Within HSEsol, Cs3NaPb4 [Cmcm] is found to have a mean atomic volume of 43.5 Å³/atom. Measurements on Cs3NaPb4 (Cmcm) find a volume of 43.46 Å³/atom (diffraction).